First-principles data

SrPbGeSe4 (space group Ama2) by HSE -> computed VBM–CBM gap 2.24 eV
ordered MgGa0.5In1.5O4 (space group R3m) by HSE -> computed VBM–CBM gap 3.01 eV
Hf2VS3Se3 (space group Cm) by LDA -> computed VBM–CBM gap 0.00 eV
Pt3Ag7, (110) slab, roughly 9 Å in thickness, corresponding to a {111} face of the cubic parent by r²SCAN -> computed VBM–CBM gap 0.00 eV
ZrVMoGe2 (space group Pmc21) by HSE -> computed VBM–CBM gap 0.00 eV
AgGeSiP3 (space group P1) by optPBE-vdW -> computed VBM–CBM gap 0.00 eV
YAgOSe (space group R-3m), (11-20) surface, 7.9 Å film by LDA -> computed VBM–CBM gap 1.13 eV
ZrV2Ru3 (space group P4/mmm), (110) surface, 8.4 Å film by GGA-PBEsol -> computed VBM–CBM gap 0.00 eV
V6Mo (space group R-3), (11-20) slab, 5.6 Å thick layer by r2SCAN+SOC -> computed VBM–CBM gap 0.00 eV
RhPdAs (space group P4/nmm) by r²SCAN -> computed VBM–CBM gap 0.00 eV
LiLuTe2 (space group R-3m), (11-20) surface, 6.3 Å film by mBEEF -> computed VBM–CBM gap 1.08 eV
ordered ReS0.5Te1.5 (space group P-1) by HSE06+D3 -> computed VBM–CBM gap 0.89 eV
scheelite scandium vanadate, (001) slab, 5.3 Å thick layer by HSE -> computed VBM–CBM gap 4.71 eV; vs lab value: bulk ScVO4 (I41/amd): optical gap = 3.49 eV (77 K, lowest band of the luminescence excitation spectrum)
Li2YO6I (space group R-3), (11-20) slab, 10.3 Å thick layer by HSE -> computed VBM–CBM gap 3.16 eV
SrMoNiP2 (space group I-4m2) by HSE -> computed VBM–CBM gap 0.00 eV
Ta2Pt (space group I4/mcm) by HSE -> computed VBM–CBM gap 0.00 eV